DFT results

crystal  symmetry  system  theory  remark  result  measured
La2CI2  P-3m1, No. 164  -  BEEF-vdW  -  elastic constant C13 6.70 GPa; elastic constant C33 23.32 GPa; elastic constant C44 3.40 GPa; Poisson's ratio (Hill average) 0.307  -
MoSnS2Se2  C2/m, No. 12  keeping the HfSnS2Se2 lattice  HSE  -  calculated band gap 0.00 eV  -
Ba2IrAu  R3m, No. 160  (0001) plane strained biaxially by +1.2%  LDA  -  mean Fermi velocity 2.213 10⁵ m/s; energy relative to the unstrained cell 3.609 meV/atom; mean in-plane stress, positive in tension 1.392 GPa  -
Sr2In6Cd  P-3m1, No. 164  -  LDA  -  calculated band gap 0.00 eV  -
Cu9Zn2Ge  P4/mmm, No. 123  -  GGA-PBEsol  -  bulk modulus 152 GPa  -
LiNbPt2  P4/mmm, No. 123  (001)-plane biaxial strain: +2%, cell clamped out of plane  BEEF-vdW  -  density of states within about 0.2 eV of the Fermi level 0.668 states/eV per atom; mean Fermi velocity 4.848 10⁵ m/s; energy relative to the unstrained cell 11.38 meV/atom; mean in-plane stress, positive in tension 5.139 GPa  -
Cs2KYBr6  Fm-3m  +3.6% biaxial strain in the (001) plane, other dimensions held  evGW0@PBEsol  -  calculated band gap 6.71 eV  -
CoPd2  Immm, No. 71  spiral magnetic structure, 90° turn angle  GGA-PBEsol  -  mean distance to the nearest neighbour 2.620 Å  -
NaAuTe2  C2/m  -  WC  doubtful: it relaxed to a cell whose proportions differ from the given one's by over 8%  volume 31.0 Å³/atom  -
wurtzite ZnTe  P63mc  -  WC  -  volume 27.8 Å³/atom  volume = 27.59 Å³/atom (diffraction)
Ni3Au  P63/mmc  on the lattice of Ni3In  LDA  -  magnetic moment 0.40 μB/atom  unstrained Ni0.75Au0.25 (alloy, Fm-3m): saturation moment per atom = 0.32 μB (quenched solid solution, from saturation magnetisation extrapolated to 0 K)
B1 HfN  -  +2.4% [111] uniaxial strain  WC  -  volume 11.6 Å³/atom  unstrained HfN (Fm-3m): volume = 11.53 Å³/atom (diffraction)
RhPdO2  R-3m  -  GGA-PBEsol  -  volume 11.8 Å³/atom  -
YNi3Si2  P6/mmm  -  MACE-MPA-0 (machine-learned potential)  -  volume 14.1 Å³/atom  -
MnFeZn2  I4/mmm, No. 139  at a pressure of 3 GPa  HSE  -  magnetic moment 1.70 μB/atom  -
Pb3GeS4  Pmn21, No. 31  -  HSE  -  formation energy -0.45 eV/atom  -